yttrium niobate in P21/c by r2SCAN -> average volume per atom 13.1 Å³ per atom [expt.: YNbO4 (C2/c): volume 12.22 Å³/atom (diffraction)]
Fe5Mn3Pt2 in R-3m by MACE-MPA-0 (machine-learned potential) -> average volume per atom 12.8 Å³ per atom
Zr2FePt3 in R-3m by MACE-MPA-0 (machine-learned potential) -> average volume per atom 17.1 Å³ per atom
HfSe2 in P42/nmc, at 2 GPa by PET-OMat-S+D3(BJ) (machine-learned potential) -> average volume per atom 22.8 Å³ per atom
LiAsCr4O8 in I-4m2, -1% biaxial strain in the (001) plane by PBEsol -> average volume per atom 10.3 Å³ per atom
ordered TiTa0.5Nb0.5Si4 in Cm, uniaxial [001] strain of +0.5% by PBEsol -> average volume per atom 14.3 Å³ per atom
NiCuAl in Cm, uniaxial [001] strain of -2.4% by MACE-MPA-0 (machine-learned potential) -> average volume per atom 12.2 Å³ per atom
Fe3CoPdNi7 in Pmm2, biaxial ε∥ = +0.75%, (001) plane by PET-OMat-S (machine-learned potential) -> average volume per atom 11.5 Å³ per atom
Ga2Al5P2As5 in R3m by PBE -> average volume per atom 22.8 Å³ per atom
Mg2ZnO3 in I4/mmm, biaxial ε∥ = +1.5%, (001) plane by LDA -> average volume per atom 9.5 Å³ per atom
ordered Cd0.5Zn0.5S0.5Se0.5 in P3m1, uniaxial [0001] strain of -2.4% by PET-MAD-S 1.6 (machine-learned potential) -> average volume per atom 23.8 Å³ per atom
ordered Mg0.25Zn0.75S0.5Se0.5 in P3m1, uniaxial [1-100] strain of +3% by rSCAN -> average volume per atom 22.1 Å³ per atom
Cd3Zn3STe5 in Cm, biaxial ε∥ = -0.5%, (001) plane by PET-OMAD-S (machine-learned potential) -> average volume per atom 29.1 Å³ per atom
TiGa3N4 in Pm-3m by PBEsol -> average volume per atom 9.6 Å³ per atom
Pb3Zr2TiO9 in Amm2, P = 6 GPa by r2SCAN -> average volume per atom 13.4 Å³ per atom
PbSc2SnO6 in R32 by MACE-MPA-0 (machine-learned potential) -> average volume per atom 13.5 Å³ per atom